Computed values

crystal  symmetry  system  functional  remark  volume [Å³/atom]  measured
BiInSb2Se6  R3m, No. 160  -  LDA  -  25.5  -
Sc6Cr2InS3  C2/m, No. 12  -  r2SCAN  not the ground state  20.3  -
Ga2NSb  Pmc2_1, No. 26  pressure: 4 GPa  PBEsol  -  17.8  -
MgYAlPb2  P3m1, No. 156  -  N12  -  26.6  -
ZnO (zinc oxide)  -  -  PET-OMAD-S (machine-learned potential)  -  11.8  volume 11.80 Å³/atom (diffraction)
CsCuSe  Cmcm, No. 63  -  HSE06  -  37.8  -
In4P3Sb  Amm2, No. 38  +0.75% isotropic strain within the (100) plane  PET-MAD-S 1.6 (machine-learned potential)  -  28.1  -
Ag2ZnSiS4  Pc, No. 7  -  MACE-MPA-0 (machine-learned potential)  -  21.5  -
Hg4MgSeTe4  R3m, No. 160  -  r2SCAN+D3(BJ)-ATM  -  33.5  -
Rh3Sn  Pm-3m, No. 221  -  PBEsol  -  14.9  -
TaNb5Cd3Ag  Amm2, No. 38  -  PET-MAD-S 1.6 (machine-learned potential)  -  18.7  -
Ga4AlN2As3  R3m, No. 160  -  PBEsol  -  17.8  -
Sn2GeC5  P3m1  -  LDA  -  12.2  -
ScRhCuSi2  F222, No. 22  -  r2SCAN+SOC  -  14.9  -
RaSr2Se3  P-3m1, No. 164  -1% isotropic strain within the (11-20) plane  r2SCAN  -  33.3  -
Sr2Bi2O7  Imma  -1% biaxial strain in the (010) plane  HSE06  -  14.8  -
SrCaF4  P4/mmm, No. 123  -  PBEsol  -  14.6  -
Rb2Na2SeTe  P4mm, No. 99  -  r2SCAN+D3(BJ)  -  33.3  -
VAg2  Cmcm  -  r2SCAN  not the ground state; doubtful  16.8  -
Na4CuI5  Immm, No. 71  -  HSE06  -  31.8  -
MgCdRh2N2  P4/mmm, No. 123  -  WC  -  13.5  -
NaAgAl2S4  I-4, No. 82  -2% isotropic strain within the (001) plane  PBEsol  -  21.4  -
Mg2Zn2S3Te  Amm2  at 1 GPa  HSE06  -  23.2  -
Ti2NbSi2  P4/mbm  -3% uniaxial strain along [110]  PBEsol  -  14.8  -